Computed values

1. Bi3O2S3 in C2/m: r²SCAN average volume per atom 20.9 Å3/atom [measured: Bi3O2S3 (I4/mmm): volume = 20.31 Å³/atom (diffraction)]
2. Gd2Mo3O12 in C2/c: r²SCAN density ρ 5.64 g/cm³, E_hull (compound itself excluded from the hull) -20 meV per atom, E_coh 6.17 eV per atom [measured: Gd2Mo3O12 (phase not stated): density = 4.58 g/cm³ (single crystal)]
3. CoFe5 (116) in No. 123: r²SCAN workfunction 4.11 eV
4. Heusler AlCu2Sc: r²SCAN incompressibility 119 GPa
5. Ta3Ti5Ba3LiO21 in No. 36: r²SCAN heat of formation -3.30 eV per atom
6. dicalcium cuprate (Ca2CuO3) in No. 71: r²SCAN+U calculated direct band gap 1.99 eV
7. In3AgAs2Te2 (001) in No. 115: r²SCAN E_vac − E_VBM 5.51 eV
8. Ba5Bi2O2 in P4/mmm: HSE06 calculated direct band gap 0.72 eV